With r2SCAN, we obtain for ZrTaN in P4/nmm an E_f of -1.27 eV per atom. In the lab, VOF (rutile, P42/mnm) shows a density of 4.41 g/cm³ (X-ray density, X-ray cell). Calculations on vanadium(III) oxyfluoride in I4/m with r2SCAN+U yield a ρ of 3.52 g/cc and an energy relative to the most stable decomposition products of 37 meV atom⁻¹. Calculations on NaSc2HfO2N2 in R-3m with r2SCAN+rVV10, for the best-conducting or the mean polarisation (remark: above a zero of ε1 at 1.58 eV that is too damped to count) yield a lowest plasmon excitation energy (polarization-averaged or polarized along the best-conducting direction) of 2.31 eV. Calculations on molybdic anhydride in R3c (gap: G0W0, wavelength: 193, thickness: 500) with r2SCAN+U yield a theoretical Kane energy EP of the lowest direct interband transition of 0.02 eV. Calculations on Ra3SnO in Pm-3m (temperature: 300, bands: hse06) with derived from Boltzmann transport at a constant relaxation time (r2SCAN's bands fitted to HSE06's, with spin-orbit coupling), and from Boltzmann transport with scattering in proportion to the density of states (r2SCAN's bands fitted to HSE06's, with spin-orbit coupling) yield a zero-doping Seebeck coefficient α at 300 K on which the constant-τ and τ⁻¹ ∝ DOS models agree of 10 μV K⁻¹. With BSE on r2SCAN, we obtain for β-B2O3 in Cmc21 a X-ray linear dichroism (XLD) at the oxygen K edge of 2.22 Mb and an E_CBM − E_peak for the first O K-edge XANES peak (BSE) of 0.7 eV. With HSE06, we obtain for Si7As5 in P2/m a theoretical band gap of 1.82 eV. With r2SCAN+rVV10, we obtain for Nb6SnAs in F4132 a net magnetization of 0.00 μ_B/atom. With r2SCAN, we obtain for RhPtSi in F-43m a ρ of 12.20 g/cc, an energy relative to the most stable decomposition products of -107 meV atom⁻¹, a cohesive energy (E_coh) of 6.13 eV per atom and a N(EF) of 0.31 per eV per atom. With r2SCAN+rVV10, we obtain for CaY4BiSe4 in I4/m a rigidity modulus of 41 GPa and a Young's modulus of 103 GPa. With HSE06, we obtain for RuTeSe in P213 a theoretical minimum vertical gap between the valence and conduction bands of 1.34 eV. Calculations on Sc6CoTe2 in P-62m with LDA yield an E_f of -0.75 eV per atom. With a learned potential, harmonic, on a structure that the potential relaxed and DFT didn't, we obtain for Sc2Mo3GeSi3 in Pnma (element: Ge) a lowest Γ-point optical phonon frequency from a machine-learned potential (negative if imaginary) of 84 cm^-1, a highest Γ-point phonon frequency without LO-TO splitting (machine-learning potential) of 439 cm^-1, a lowest cell-doubling zone-boundary phonon frequency (MLIP, imaginary modes shown as negative) of 51 cm^-1, a frequency of the most unstable phonon mode with a machine-learned interatomic potential (negative, or 0 if all modes are stable) of 0 cm^-1, a highest phonon wavenumber calculated with a machine-learning force field of 439 cm^-1 and a mean phonon frequency ⟨ω⟩ (MLIP) of 256 cm^-1. With r2SCAN, we obtain for Zr3B4S in P-6m2 a net magnetization of 0.00 μ_B/atom. Calculations on GaRuO4 in P21/c with r2SCAN yield a net magnetization of 0.00 μ_B/atom. In experiments on NbO2 (deformed rutile, I41/a), the formation enthalpy is -190.4 kcal/mol, or -2.752 eV/atom (298.15 K, third-law analysis of data at 1673-1823 K, H2 reduction equilibrium). With r2SCAN+rVV10, we obtain for niobium(IV) oxide in I41/a an E_f of -2.85 eV per atom. With r2SCAN, we obtain for Mg2TiO3 in P31m an E_f of -2.81 eV per atom. As measured, ZrN (cubic rocksalt, Fm-3m) has a shear modulus of 157 GPa. As measured, ZrN (fcc, Fm-3m) has a Young's modulus of 510 GPa. With r2SCAN+rVV10, we obtain for ZrN in P63/mmc a rigidity modulus of 159 GPa and a Young's modulus of 398 GPa. Calculations on the (110) facet of Te4S in C2 with r2SCAN+rVV10 yield a surface formation energy of 0.23 J/m^2. Calculations on CdZn2Se3 in Cmc21 with r2SCAN+rVV10 yield a mean atomic volume of 24.2 A^3/atom. With r2SCAN, we obtain for the (103) facet of Mn2B2H in I41/amd a surface formation energy of 1.37 J/m^2. With r2SCAN+rVV10, we obtain for Cs2HgSnSe4 in I-42m an E_f of -0.90 eV per atom. Calculations on Ba5Nb2O9 in I4/mmm with r2SCAN yield a ρ of 6.28 g/cc, an energy relative to the most stable decomposition products of 12 meV atom⁻¹, a cohesive energy (E_coh) of 6.02 eV per atom and a N(EF) of 0.18 per eV per atom. With phonons alone in PBEsol, with the spins held in order, at 300 K, we obtain for FePd2 in I4/mmm an intrinsic (phonon-limited) resistivity ρ at 300 K of 2.32 micro-ohm cm and a phonon-limited electron MFP at 300 K of 75.5 nm. With r2SCAN, we obtain for LiZr3N4 in I4/mmm a rigidity modulus of 160 GPa and a Young's modulus of 388 GPa. Calculations on MoBO3 in R-3c with r2SCAN+U yield a bulk modulus B of 192 GPa. Calculations on Ga4Al2Sb5As in P3m1 with r2SCAN+rVV10 yield a rigidity modulus of 35 GPa and a Young's modulus of 88 GPa. Calculations on the (100) facet of Sc3CdN in Pm-3m with r2SCAN yield a surface formation energy of 1.50 J/m^2. In experiments on MgO (Fm-3m), the thermal conductivity is 36 W/(m K) (filler material). With Boltzmann equation in the hybrid HSE06, we obtain for h-MgO in P63/mmc (temperature: 300, grain: 1) an orientationally averaged κph at T = 300 K from the BTE with HSE06 force constants of 78.00 W/(m·K), a min. principal κL (300 K, BTE, HSE06) of 56.09 W/(m·K), an anisotropy factor κ_lat(max)/κ_lat(min) at T = 300 K from the BTE with the HSE06 hybrid functional of 2.17, a HSE06-BTE average phonon linewidth normalized by frequency at 300 K of 0.80 %, a proportion of lattice thermal conductivity due to interband phonon tunnelling at 300 K (Boltzmann transport, HSE06) of 0.00 % and an average lattice thermal conductivity at 300 K for a grain size of 1 nm (BTE, HSE06) of 2.57 W/(m·K). Experimentally, GaAlO3 (alloy, R-3c) has a band gap of 6.45 eV (film, XPS energy-loss onset). Calculations on monoclinic GaAlO3 in C2/m with HSE06 yield a theoretical minimum vertical gap between the valence and conduction bands of 5.22 eV, a theoretical band-gap energy (incl. SOC) of 5.15 eV, a ρ of 4.89 g/cc and an energy relative to the most stable decomposition products of 1 meV atom⁻¹. Calculations on rhombohedral BiAlO3 in R3c with r2SCANh yield an electronic dielectric constant of 5.15, a lowest optical phonon frequency ω_opt(Γ) of 72 cm^-1 and a maximum zone-center phonon frequency with LO-TO splitting of 760 cm^-1. Calculations on W7Se6S8 in P-62c with r2SCAN+rVV10 with the gap of HSE06, with independent particles yield a max. principal RI (λ = 1550 nm) of 3.52.